Calculated properties

Compound	Symmetry	System	Theory	Result	experiment
BaLa2ZnO5	I4/mcm	-	Boltzmann equation in r2SCAN	off-diagonal share of the lattice thermal conductivity at 300 K from r2SCAN Boltzmann transport 18.93 %; highest-to-lowest directional ratio of lattice thermal conductivity κl at 300 K obtained by solving the BTE with r2SCAN force constants 1.16; lowest directional κL at 300 K (r2SCAN, phonon BTE) 2.38 W/(m K); r2SCAN average phonon linewidth-to-frequency ratio at 300 K 3.6 %; lattice thermal conductivity (κxx + κyy + κzz)/3 at 300 K (r2SCAN, BTE) 2.51 W/(m K)	-
Hg3SbI2Cl	Pm	-	HSE06 with spin-orbit coupling where it matters, averaged at 300 K	avg. mh* at the HSE06 level 0.29 m₀	-
CuAu6Zn2	P4_2/mnm	-	DFT (r2SCAN)	K0 146 GPa	-
Hf4Al5	I4/mmm	(110) surface	DFT (r2SCAN)	E_surf 1.92 J/m²	-
La3Rh7Pd2	R-3m	(10-11) surface	DFT (r2SCAN)	E_surf 1.64 J/m²	-
HfZr4N5	I4/m	-	DFT (r2SCAN)	enthalpy of formation -1.94 eV per atom	-
W2GaC	P6_3/mmc	-	DFT (r2SCAN)	enthalpy of formation 0.11 eV per atom	-
InAl2P3	Cmc2_1	-	G0W0 with spin-orbit coupling	theoretical band-gap energy 2.76 eV	-
GdMoO5	P2_1/c	(010)-oriented surface	DFT (r2SCAN)	valence band maximum below the vacuum level 7.41 eV	-
InAsO3	Pnma	-	PBE0	atomic volume 12.5 A^3/atom	-
Fe3Ni2	I4/mmm	-	DFT (r2SCAN)	magnetization M 1.97 Bohr magnetons per atom	Fe0.6Ni0.4 (alloy, Fm-3m): saturation moment per atom 1.673 μB (5 K, SQUID magnetometry)
Ni4As3Se5	R3	-	r2SCAN+rVV10	enthalpy of formation -0.32 eV per atom	-
hcp Zn	P6_3/mmc	-	DFT (r2SCAN)	atomic volume 14.3 A^3/atom	volume 15.21 Å³/atom (diffraction)
Tc4FeAl5	Pmmm	(111)-oriented surface	DFT (r2SCAN)	E_surf 1.99 J/m²	-
Ca2GaSbN4	Pmn2_1	(010)-oriented surface	DFT (r2SCAN)	E_surf 0.98 J/m²	-
ZrTa2N	P4/nmm	-	DFT (r2SCAN)	theoretical band-gap energy 0.00 eV	-